InCuS<sub>2</sub> (No. 160) was studied in TASK, where its computed energy band gap equals 0.00 eV. As measured, InCuS2 (I-42d) has a band gap of 1.5 eV (optical absorption and thermoreflectance).